DFT results

Formula; Symmetry; System; Functional; Remark; Result; lab value
YAl2Ge2; P-3m1; (11-20) surface, 8.5 Å film; revPBE; -; density of states within about 0.2 eV of the Fermi level 0.589 states/eV per atom; -
cubic HgTe; F-43m, No. 216; Bi_Te, Bi doping level: 25%; r²SCAN+D3(BJ); doubtful; "net spin moment of the cell 0.400 μB; largest spin moment on one atom 0.068 μB"; -
hexagonal La7Ni3; P63mc, No. 186; Pd_Ni, Pd doping level: 8.33%; PBE; -; density of states within about 0.4 eV of the Fermi level 1.187 states/eV per atom; -
monoclinic Cd3ZnTeSSe2; Cm, No. 8; -; Stillinger-Weber (force field); -; bulk modulus 57 GPa; -
(11-20)-oriented rhombohedral SrZrO2 surface; R3m, No. 160; t_film = 5.5 Å; HSE06; -; computed band gap 0.30 eV; -
monoclinic Ni4GeSi3; Pm, No. 6; Si_Ge (q = 0), 32-atom supercell; PBE; -; density of states within about 0.4 eV of the Fermi level 0.305 states/eV per atom; -
Al6As4SbP; Cm; -; PET-OMat-S (machine-learned potential); -; formation energy -0.43 eV/atom; -
(100)-oriented beta-Ga2O3 surface; C2/m, No. 12; t_film = 6.0 Å; revPBE; -; electron affinity 4.53 eV; electron affinity = 4 eV (single crystal, (100) face, photoemission spectroscopy)
3R-MoSe2; R3m, No. 160; 2D sheet, layer number N = 1; PBE+D3(BJ); -; ionization potential 5.29 eV; -
(110)-oriented zinc blende AlP surface; -; t_film = 9.6 Å; PBE; -; electron affinity 4.71 eV; -
In2PSb; P3m1; -; PET-OMat-S (machine-learned potential); -; volume 31.4 Å³/atom; -
monoclinic TiSbSe2Te2; Pm, No. 6; -; PBE+D3(BJ); -; "lattice constant a 6.030 Å; lattice constant b 3.702 Å; lattice constant c 7.013 Å; density 6.186 g/cm³; mean distance to the nearest neighbour 2.659 Å; β of the conventional cell 92.28 °"; -
S; P3221; -; PBE+D3(BJ); doubtful; volume 23.3 Å³/atom; S (Fddd): volume = 25.52 Å³/atom (diffraction)
monoclinic In8Te2Se5S; Pm, No. 6; 2D sheet, layer number N = 1; PBE+D3(BJ); -; ionization potential 5.81 eV; -
rhombohedral SnZnSe2; R3m, No. 160; 2D sheet, 2-layer-thick film; PBE+D3(BJ); doubtful; ionization potential 6.15 eV; -
rhombohedral Ru4GeSi3; R3, No. 146; Ru_Ge (q = 0), 32-atom host supercell, chemical potentials taken from the elemental phases; r2SCAN; doubtful: it includes the strain energy of another functional's geometry; formation energy 2.26 eV; -
Nb2S2TeSe; -; 2D sheet; LDA; doubtful; density of states within about 0.4 eV of the Fermi level 0.703 states/eV per atom; -
r-BN; R3m; sheet, 2 layers; LDA; doubtful; electron affinity 1.81 eV; BN (cubic, F-43m): electron affinity = -0.3 eV
(110)-oriented orthorhombic MoB4 surface; Immm, No. 71; t_film = 10.1 Å; PBE; -; work function 5.03 eV; -
Cu3Al2; C2/m; (001) surface, 15.5 Å film; r2SCAN; -; computed band gap 0.00 eV; bulk Cu3Al2 (δ): band gap = 0 eV (metallic, no gap)
trigonal SnGe2SeTe2; P3m1, No. 156; Cl_Te (3-fold site), 1 out of 8; revTPSS; doubtful: it includes the strain energy of another functional's geometry; substitution energy 0.25 eV; -
Cs6Cl5Br; Cmmm; neutral Cl vacancy (site 1 of 3), 24-atom cell; PBEsol; -; largest spin moment on one atom 0.006 μB; -
monoclinic Sc4AlN5; C2/m, No. 12; V_N (q = 0) (next to 2 Al and 4 Sc), 30-atom supercell; r2SCAN; -; "mean outward shift of the defect site's first shell of neighbours 0.080 Å; largest shift of a host atom 0.128 Å"; -
triclinic SiGe3N4O2; P1, No. 1; -; PBE; doubtful; hole mass (harmonic mean over directions) 2.515 m_e; -